{"formula": "WMo3S6Se2", "sg": "Cm", "xc": "PBE0@PBE", "calculated band-gap energy [eV]": 2.00}
{"formula": "NbO", "sg": "Pm-3m", "case": "+1% biaxial strain in the (001) plane", "xc": "r2SCAN", "calculated band-gap energy [eV]": 0.00, "experiment": "unstrained NbO (Pm-3m): band gap 0 eV (a metal, no gap)"}
{"formula": "cubic PbTiO3", "xc": "HSE06", "calculated band-gap energy [eV]": 2.75}
{"formula": "Al5P4As", "sg": "Imm2", "case": "-1% uniaxial strain along [100]", "xc": "HSE06@PBE", "calculated band-gap energy [eV]": 2.01}
{"formula": "Br2 Li4 Se2 Sr1", "sg": "P4/mmm", "case": "+1.5% [110] uniaxial strain", "xc": "HSE06@PBE", "calculated band-gap energy [eV]": 3.65}
{"formula": "ZrTi5N6", "sg": "C2/m", "case": "-3% biaxial strain in the (001) plane", "xc": "optB88-vdW", "calculated band-gap energy [eV]": 0.00}
{"formula": "MgZnSSe", "sg": "R3m", "xc": "revPBE", "calculated band-gap energy [eV]": 0.60}
{"formula": "ordered TlAlS0.5Se1.5", "sg": "P3m1", "case": "uniaxially strained by -2.4% along [1-100], zero transverse strain", "xc": "r2SCAN+rVV10", "calculated band-gap energy [eV]": 0.95}
{"formula": "Bi2 O2 Se1", "sg": "I4/mmm", "xc": "HSE06+D3(BJ)", "calculated band-gap energy [eV]": 1.16}
{"formula": "Mg1 P2 Se6 Ti1", "sg": "C2", "xc": "r2SCAN+D3(BJ)", "remark": "not the ground state", "calculated band-gap energy [eV]": 0.00}
{"formula": "ordered PbZr0.5Ti0.5O3", "sg": "P4mm", "xc": "LDA+U", "remark": "doubtful: it relaxed to a cell whose proportions differ from the given one's by over 8%", "calculated band-gap energy [eV]": 2.04}
{"formula": "Cd5ZnSe6", "sg": "R3", "xc": "PBE", "calculated band-gap energy [eV]": 0.69}
{"formula": "Cl1 Cs2 F6 Pb1", "sg": "Fm-3m", "xc": "LDA", "calculated band-gap energy [eV]": 0.00}
{"formula": "Al2 Ga1 N3", "sg": "Cm", "xc": "PBE0+D4", "calculated band-gap energy [eV]": 5.21, "experiment": "Al2 Ga1 N3 (alloy, P63mc): band gap 4.87 eV (film, optical transmittance and reflectance)"}
{"formula": "Zn3Cd3Sb4", "sg": "P-42m", "case": "at 6 GPa", "xc": "SCAN", "calculated band-gap energy [eV]": 0.00}
{"formula": "HfSnSe4", "sg": "P-3m1", "xc": "HSE06", "calculated band-gap energy [eV]": 0.94}
{"formula": "WZ InAs", "case": "+1% isotropic strain within the (0001) plane", "xc": "HSE06", "calculated band-gap energy [eV]": 0.20, "experiment": "InAs (wurtzite, P63mc): band gap 0.48 eV (nanostructure, 10 K, polarized photocurrent spectroscopy)"}
{"formula": "Si1 Zr1", "sg": "Cmmm", "case": "at the lattice parameters of TiSi", "xc": "LDA", "calculated band-gap energy [eV]": 0.00, "experiment": "unstrained Si1 Zr1 (phase not stated): band gap 0 eV (metallic, no gap)"}
{"formula": "Ag1 Cu3 O2", "sg": "Cmce", "case": "-2% [100] uniaxial strain", "xc": "WC", "calculated band-gap energy [eV]": 0.43}
{"formula": "ordered Ge1.5Si1.5N4", "sg": "Cc", "case": "-1% isotropic strain within the (100) plane", "xc": "GLLB-SC", "calculated band-gap energy [eV]": 5.33}
{"formula": "O6 Sn1 Sr2 Ti1", "sg": "P4mm", "case": "+2.25% (001) biaxial strain, out-of-plane dimension fixed", "xc": "PBE", "calculated band-gap energy [eV]": 2.85}
{"formula": "O1 Sr1", "sg": "P63/mmc", "case": "starting from the P63/mmc structure", "xc": "PBEsol", "calculated band-gap energy [eV]": 2.62, "experiment": "O1 Sr1 (rocksalt, Fm-3m): band gap 6.1 eV (powder, O K-edge XES and XAS)"}
{"formula": "Lu1 Na1 O2", "sg": "I41/amd", "case": "+2.25% (001) biaxial strain, out-of-plane dimension fixed", "xc": "PBEsol", "calculated band-gap energy [eV]": 3.48}
{"formula": "Cl2 N2 Sn1 Zr1", "case": "two-dimensional (2D) nanosheet, strained +2% along both in-plane axes", "xc": "PBE", "calculated band-gap energy [eV]": 1.40}
{"formula": "Sc2BiAlO6", "sg": "R3", "xc": "LDA", "calculated band-gap energy [eV]": 2.46}
{"formula": "Ti2CGe MAX phase", "sg": "P63/mmc", "case": "+2% [0001] uniaxial strain", "xc": "PBEsol", "calculated band-gap energy [eV]": 0.00, "experiment": "unstrained Ti2CGe (P63/mmc): band gap 0 eV (a metal, no gap)"}
{"formula": "ordered MgSn0.5Ge0.5O3", "sg": "R3", "xc": "HSE06@PBE", "calculated band-gap energy [eV]": 4.67}
{"formula": "GaAlN2", "sg": "P3m1", "case": "+3% shear strain between [0001] and [1-100]", "xc": "HSE06@PBE", "calculated band-gap energy [eV]": 3.83}
{"formula": "B1 BaSe", "xc": "r2SCAN", "calculated band-gap energy [eV]": 2.33, "experiment": "band gap 3.6 eV"}
{"formula": "ordered In0.25Al0.75As", "sg": "Amm2", "case": "at the lattice parameters of GaAl3As4", "xc": "HSE03", "calculated band-gap energy [eV]": 1.65}
{"formula": "ordered In0.375Ga0.5Al0.125Se", "sg": "P3m1", "case": "uniaxially strained by +2% along [1-100], zero transverse strain", "xc": "HSE06@PBE", "calculated band-gap energy [eV]": 1.10}
{"formula": "stishovite (SiO2)", "sg": "P42/mnm", "xc": "GW (G₀W₀@PBEsol)", "calculated band-gap energy [eV]": 7.79, "experiment": "optical gap 8.75 eV (single crystal, 290 K, optical absorption threshold)"}